First-principles data

## YTaO4 [I-4m2]
GGA-PBE results
remark: doubtful: it includes the strain energy of another functional's geometry
formation energy per atom: -3.24 eV per atom
experiment: YTaO4 (M' monoclinic, P2/c): formation enthalpy = -2067 kJ/mol, or -3.571 eV/atom (powder, 298 K, oxide melt solution calorimetry with literature oxide enthalpies)

## monoclinic ordered Al₀.₅Ga₀.₅P₀.₅As₀.₂₅Sb₀.₂₅ [No. 8], 2/2 superlattice
PET-OMAD-S (machine-learned potential) results
formation energy per atom: -0.33 eV per atom